DFT results

Crystal, Symmetry, System, Functional, Remark, Result, experiment
OsNa₂Cl₆, R3̄, -1% isotropic strain within the (0001) plane, r²SCAN+rVV10, -, density 3.575 g/cm^3; average nearest-neighbor distance 2.432 Å; minimum first-shell coordination distance d_min of Os 2.343 Å; longest Os–X distance (X = first-shell neighbor) 2.343 Å; perpendicular strain ε_⊥ along the (0001) normal 0.796 %, -
TeS, P1, -, r2SCAN, doubtful: it relaxed to a cell whose proportions differ from the given one's by over 8%, atomic volume 30.4 A^3/atom, -
LuGaSn2, P4/nmm, -, PBEsol, -, heat of formation -0.41 eV atom⁻¹, -
Ga4TeSeS2, -, "sheet, +1.5% uniaxial strain along a shortest lattice vector, other dimensions held", MS2, doubtful, ionization potential (IP) 5.84 eV, -
SnAuCo, I4/mmm, at 12 GPa, r2SCAN, -, dilatation ΔV/V -7.159 %, -
Al₂W₃Ti₃C₄, P3m1, uniaxial strain ε = -1.6% along [0001], r2SCAN, -, lattice parameter a 3.019 Å; unit-cell edge length c 18.41 Å; density 9.108 g/cm^3; average nearest-neighbor distance 2.220 Å; minimum first-shell coordination distance d_min of W 2.104 Å; longest W–X distance (X = first-shell neighbor) 2.124 Å, -
PtSnHfSe₆, R3, at 4 GPa, PBEsol, -, calculated smallest direct gap 0.856 eV, -
ordered Ta₀.₅Nb₀.₅Ru₂, P3̄m1, -, PET-OMat-S (machine-learned potential), -, elastic stiffness constant C44 53.31 GPa; Poisson's ratio ν_H in the Hill approximation 0.363; aggregate compressional wave velocity V_P 5.474 km/s; transverse elastic wave velocity in the polycrystal 2.542 km/s; Debye temperature from elastic wave velocities 341.1 K, -
SnCdCu₂Te₄, P1, -, r²SCAN+SOC, -, average DOS within approximately ±0.4 eV of the Fermi level 0.291 states/eV per atom, -
C₂N₂S₃, Pnma, at 2 GPa, optPBE-vdW, -, atomic volume 17.6 A^3/atom, C2N2S3 (Pnma) at ambient pressure: volume 20.20 Å³/atom (diffraction)
C₆Cl₂N₂S₄, P2₁/c, "+2.4% equibiaxial strain in (001), other strain components zero", HSE06+D3, -, average nearest-neighbor distance 1.481 Å; minimum first-shell coordination distance d_min of Cl 1.703 Å; longest Cl–X distance (X = first-shell neighbor) 1.703 Å, -
GeTeF6, R-3, at 15 GPa, PBEsol, doubtful, CBM effective mass 0.75 m_e, -
ordered Mg₀.₅Hg₀.₅S, Cm, -1% isotropic strain within the (001) plane, LDA, -, energy relative to the unstrained structure 0.848 meV/atom; average in-plane stress (tensile positive) -0.582 GPa, -
BaZn2Si, R3m, -, HSEsol, -, average DOS within approximately ±0.2 eV of the Fermi level 0.327 states/eV per atom; mean Fermi velocity ⟨v_F⟩ 4.431 10⁵ m/s, -
Pt₆IrMn, I4/mmm, -1.2% isotropic strain within the (001) plane, r2SCAN, -, average DOS within approximately ±0.4 eV of the Fermi level 0.970 states/eV per atom; largest single-site spin moment (m_max) 4.259 Bohr magnetons; energy relative to the unstrained structure 4.829 meV/atom; average in-plane stress (tensile positive) -4.339 GPa, -
Al₂GaB₅N₈, P3m1, -, rVV10, -, atomic volume 11.2 A^3/atom, -
Be2ZnSSe2, Cmc21, -, GW (G0W0 from r²SCAN), -, calculated smallest direct gap 4.794 eV, -
CuAu₃Re, C2/c, -, MACE-MPA-0 (machine-learned potential), -, atomic volume 16.3 A^3/atom, -
InIrCa₂O₆, C2/m, at the lattice parameters of Sr₂IrInO₆, r2SCAN, -, net spin moment 0.20 μB/atom, -
Au₂Ba, Cmmm, -, r2SCAN, -, Debye temperature from elastic wave velocities 147.2 K, -
CoMgK₂H₆, P3̄m1, at 10 GPa, PBEsol, -, average DOS within approximately ±0.2 eV of the Fermi level 0.278 states/eV per atom, -
Ni2BrCl3, P1, P1 order with 36% unlike pairs, r²SCAN+rVV10, -, calculated band gap 0.27 eV, -
TiMoS2Se2, P3m1, +3% uniaxial strain along [11-20], rVV10, -, calculated band gap 0.00 eV, -
CsGeTaS₅, P1̄, +2.4% isotropic strain within the (001) plane, HSE06, -, calculated band gap 2.01 eV, unstrained CsGeTaS5 (triclinic): band gap 1.99 eV
Ru6Cu2IrCo6, Cm, -0.8% uniaxial strain along [001], r2SCAN, not the ground state, longest Co–X distance (X = first-shell neighbor) 2.638 Å; average Poisson strain 0.178 %, -
α-V₂Zn₂O₇, -, -, r2SCAN, -, lattice parameter a 7.469 Å; unit-cell parameter b 8.263 Å; unit-cell edge length c 10.10 Å; density 3.950 g/cm^3; average nearest-neighbor distance 1.741 Å; angle β between the conventional lattice vectors a and c 111.6 degrees, "a = 7.428, b = 8.329, c = 10.089 Å (alpha, monoclinic, 300 K, powder XRD, on the paper's own axes)"
GaY₃O, Pm3̄m, -, HSE06, doubtful: it includes the strain energy of another functional's geometry, heat of formation -1.49 eV atom⁻¹, -
AlZnRh₄Sc₂, P4/mmm, -, rSCAN, doubtful: it includes the strain energy of another functional's geometry, heat of formation -1.00 eV atom⁻¹, -
C6H4Br2O2S, Pc, -, rVV10, -, bulk modulus B 14 GPa, -
Zn₃Pb₂S₅, R3m, at 3 GPa, PBEsol, -, atomic volume 22.8 A^3/atom, -
Hf₅Si₂N₃, R3̄m, -, N12, -, atomic volume 13.6 A^3/atom, -
UGeS, I4/mmm, -, HSE06, doubtful, bulk modulus B 110 GPa, -